DFT results

CrSeI (space group P63mc) was studied in r2SCAN+rVV10 (remark: the magnetic order is undecided), where its maximum local moment m_max equals 2.98 μ_B, its magnetisation μ0M equals 0.45 T and its E(lowest non-FM order) − E(FM) equals 1 meV per magnetic atom. Within DFT (r2SCAN), the strontium rhodium arsenide SrRh2As2 (space group P3221) is found to have a crystal density of 7.17 g/cm^3, an E_compound − E_competing phases of 8 meV atom⁻¹, an atomisation energy per atom of 4.57 eV per atom and a density of states at the Fermi energy of 0.035 per eV per atom. VRuP (space group Pnma) was studied in DFT (r2SCAN), where its maximum local moment m_max equals 1.60 μ_B, its magnetisation μ0M equals 0.00 T, its absolute DOS spin polarization at EF equals 0.0 % and its E(lowest non-FM order) − E(FM) equals -80 meV per magnetic atom. LiOCN (lithium cyanate) (space group R3m) (compare: mixture) was studied in DFT (PBEsol), where its PBEsol equilibrium volume equals 10.76 Å³ per atom and its E_form at the PBEsol level equals -0.999 eV per atom. Within hybrid DFT (HSE06), AgNbO3 (silver metaniobate) (space group R3c) is found to have a calculated smallest direct gap of 3.57 eV. Experiment gives AgNbO3 (Pbcm) a band gap of 2.8 eV (polycrystal, UV-vis absorption). Within hybrid DFT (HSE06), the rubidium lithium lutetium sulfide RbLiLu2S4 (space group R-3m) is found to have a calculated smallest direct gap of 4.05 eV. SrHg2 intermetallic (space group P6/mmm) was studied in DFT (r2SCAN), where its formation energy per atom equals -0.56 eV per atom. the strontium hafnium rhenium oxide Sr2HfReO6 (space group P-62c) was studied in DFT (r2SCAN), where its crystal density equals 7.91 g/cm^3, its E_compound − E_competing phases equals 43 meV atom⁻¹ and its atomisation energy per atom equals 6.42 eV per atom. Within r2SCAN+U, the niobium rhenium oxide NbReO6 (space group P4) is found to have a calculated band gap Eg of 1.25 eV. Sc2RuB6 (space group P2/m) was studied in DFT (PBE), where its magnetization M equals 0.00 Bohr magnetons per atom. HgTlSi7As (space group R3m) was studied in hybrid DFT (HSE06), where its calculated smallest direct gap equals 0.51 eV. CsMg4Bi3 intermetallic (space group P4/mmm) was studied in HSEsol, where its magnetization M equals 0.00 Bohr magnetons per atom. Within DFT (PBE), the lead beryllium oxide Pb2BeO3 (space group P321) is found to have a formation energy per atom of -1.57 eV per atom. the barium cerium actinium oxide Ba3CeAcO6 (space group P3m1) was studied in DFT (r2SCAN), where its crystal density equals 6.82 g/cm^3, its E_compound − E_competing phases equals 26 meV atom⁻¹ and its atomisation energy per atom equals 5.93 eV per atom. the lithium nickel titanium oxide Li2NiTiO4 (space group P2/m) was studied in r2SCAN+U, where its crystal density equals 4.27 g/cm^3 and its E_compound − E_competing phases equals 38 meV atom⁻¹. Within DFT (r2SCAN), the cerium platinum aluminum germanide CePtAl4Ge2 (space group R-3m) is found to have a cell volume per atom of 20.2 Å³ per atom. the hafnium tungsten oxide HfW3O8 (space group Pm) (no spin) was studied in DFT (r2SCAN), where its cell volume per atom equals 11.4 Å³ per atom. the lithium manganese chromium bromide LiMnCrBr6 (space group R3) was studied in DFT (r2SCAN), where its formation energy per atom equals -1.22 eV per atom. Cs2AgPdCl5 (space group P4/mmm) was studied in DFT (r2SCAN), where its crystal density equals 4.04 g/cm^3, its E_compound − E_competing phases equals -13 meV atom⁻¹ and its atomisation energy per atom equals 3.09 eV per atom. Within DFT (r2SCAN), the niobium nitride Nb5N6 (space group P63/mcm) is found to have a B0 of 288 GPa. cubic rubidium tribromoplumbate (space group Pm-3m) was studied in r2SCAN+rVV10, where its calculated smallest direct gap equals 1.88 eV. Within DFT (r2SCAN), the yttrium vanadium phosphide YV4P2 (space group P42/mnm) is found to have a cell volume per atom of 14.9 Å³ per atom. TaNbB2O8 (space group I-4m2) was studied in DFT (r2SCAN), where its formation energy per atom equals -2.86 eV per atom. Within r2SCAN+rVV10, the potassium carbide KC9 (space group R-3m) is found to have a calculated band gap Eg of 0.00 eV. Within DFT (r2SCAN), B4AsP3 (space group P-43m) is found to have a B0 of 162 GPa. Within an optimally tuned hybrid with spin-orbit coupling, K2UO4 (potassium monouranate) (space group I4/mmm) is found to have a calculated band gap Eg of 3.91 eV. Within DFT (r2SCAN), PdCuSn (space group F-43m) is found to have a crystal density of 8.61 g/cm^3, an E_compound − E_competing phases of 189 meV atom⁻¹, an atomisation energy per atom of 3.90 eV per atom and a density of states at the Fermi energy of 0.41 per eV per atom. the vanadium aluminum nitride V3AlN (space group Pm-3m) was studied in DFT (r2SCAN), where its crystal density equals 5.21 g/cm^3, its atomisation energy per atom equals 5.18 eV per atom and its density of states at the Fermi energy equals 0.70 per eV per atom. the potassium manganese nickel phosphide KMnNi2P2 (space group P-3m1) was studied in DFT (r2SCAN), where its cell volume per atom equals 16.7 Å³ per atom. As2Te3 (diarsenic tritelluride) (space group Cc) was studied in rev-vdW-DF2, where its cell volume per atom equals 29.7 Å³ per atom. In the lab, As2Te3 (C2/m) shows a volume of 28.35 Å³/atom (300 K, diffraction). Within r2SCAN+U, MnFe2O4 (manganous ferrite) (space group Cmcm) is found to have a cell volume per atom of 10.1 Å³ per atom. Measurements on MnFe2O4 (Fd-3m) find a volume of 10.96 Å³/atom (diffraction). Within the Hubbard-I limit (on PBEsol, with multiplets scaled to measurement), the potassium europium oxide KEuO2 (space group I-42d) is found to have a f-ion oxidation state (Hubbard-I) of 3 and a Hubbard-I excitation energy for fⁿ → fⁿ⁺¹ + valence-band hole of 3.3 eV.